First-principles data

DFT-r2SCAN predicts that a sheet of ScSbSeTe2 has a calculated minimum vertical band gap of 1.163 eV.
GW (G₀W₀@PBE) gives In2GaAlS6 (P-6m2) a calculated minimum vertical band gap of 0.903 eV.
HSE06@PBE gives RbKBi2O4 (C2) a calculated minimum vertical band gap of 3.051 eV.
GW (G₀W₀@PBE) gives InAlP2 (P3m1) a calculated minimum vertical band gap of 2.412 eV. In the lab, Al0.5In0.5P (alloy, F-43m) shows a smallest direct gap of 2.69 eV (film, 5 K).
HSE06@PBE gives HfSiO4 (F-43m) (biaxially strained by -1.6% in the (001) plane) a calculated minimum vertical band gap of 6.352 eV.
HSE06@PBE gives CdZnS2 (P3m1) (on the lattice of CdZnSe2) a calculated minimum vertical band gap of 2.018 eV.
DFT-PBE predicts that Al2Se3 (P61) (at 2 GPa) has a calculated minimum vertical band gap of 2.538 eV. When Al2Se3 (wurtzite, P63mc) at ambient pressure is measured, the band gap is 3.1 eV (298 K).
DFT (LDA) predicts that cubic perovskite LaAlO3 (uniaxially strained by -1.5% along [111]) has a calculated minimum vertical band gap of 3.455 eV. Experiment gives unstrained LaAlO3 (R-3c) a band gap of 5.6 eV (single crystal, optical measurement).
LAK predicts that a two-dimensional crystal of ordered Mo0.25W0.75Se2 (biaxial strain ε∥ = +1%) has a calculated minimum vertical band gap of 1.540 eV.
LAK predicts that stishovite (SiO2) (P42/mnm) has a calculated minimum vertical band gap of 6.240 eV. Measurements on it find an optical gap of 8.75 eV (single crystal, 290 K, optical absorption threshold).
PBE+D3 predicts that cubic CsPbBr3 (sheared by +1.8% between the [110] and [001] axes) has a calculated minimum vertical band gap of 1.751 eV.
GW (G₀W₀@PBE) predicts that SnSi2Ge3 (Imm2) has a calculated minimum vertical band gap of 1.016 eV.